[r2SCAN+rVV10] Hf3Te2 [I4/mmm]: compression modulus = 56 GPa
[r2SCAN+rVV10] AgAuTe4 [P2/c]: compression modulus = 37 GPa [lab value: bulk modulus = 41.1 GPa (low-pressure monoclinic P2/c, single crystal, 300 K, high-pressure XRD)]